Calculated properties

Task: estimate the HISS result for ordered Mg$_{0.25}$Cd$_{0.25}$Zn$_{0.5}$Se [Cm, #8].
Answer: calculated smallest direct gap 2.655 eV

Task: estimate the mBEEF result for Ba4SbBr5 [C2/m].
Answer: calculated smallest direct gap 2.189 eV

Task: estimate the r2SCAN+D3(BJ) result for a two-dimensional structure of ZrPt$_2$Se$_4$Te$_2$ [Cm, #8] (1-layer slab) (remark: doubtful: the gap is so narrow that the bands may be crossed or inverted).
Answer: calculated smallest direct gap 0.433 eV

Q: What does DFT-r2SCAN give for the (001) surface of LiScF4 [I41/a] (5.0 Å film)?
A: The calculated smallest direct gap is 7.409 eV.

Task: estimate the DFT-HSE06 result for the (110) surface plane of Ga$_2$PBi [I$\bar{4}$2d, #122] (6.2-Å-thick slab).
Answer: calculated smallest direct gap 0.738 eV

Task: estimate the DFT-r2SCAN result for a sheet of SnGeTe2 [R3m] (1 layer).
Answer: calculated smallest direct gap 1.281 eV

Task: estimate the HISS+SOC result for the (11$\bar{2}$0) surface plane of ordered Mg$_{0.5}$Cd$_{0.5}$S$_{0.5}$Te$_{0.5}$ [R3m, #160] (10.8-Å-thick slab).
Answer: calculated smallest direct gap 2.420 eV

Q: What does GW (G0W0@r2SCAN) give for the (10$\bar{1}$0) surface plane of BaTiV$_2$O$_8$ [P$\bar{3}$m1, #164] (9.5-Å-thick slab)?
A: The calculated smallest direct gap is 5.666 eV.

Q: What does HSE06+D3 give for a sheet of TeS2 [C2] (1 layer)?
A: The calculated smallest direct gap is 3.105 eV and the hole mass (harmonic mean over directions) is 1.185 m_e.

Q: What does DFT-HSE06 give for the (010) surface plane of bowieite (Rh$_2$S$_3$) (11.9-Å-thick slab)?
A: The calculated smallest direct gap is 0.730 eV.
When bulk Rh2S3 (Pbcn) is measured, the band gap is 0.8 eV (300 K, thermal activation).

Q: What does DFT (LDA) give for the (11$\bar{2}$0) surface plane of CsRbHCl [R3m, #160] (9.1-Å-thick slab)?
A: The calculated smallest direct gap is 2.676 eV.

Task: estimate the DFT-HSE06 result for the (100) surface of HgTl4S2 [P-1] (3.9 Å film).
Answer: calculated smallest direct gap 2.174 eV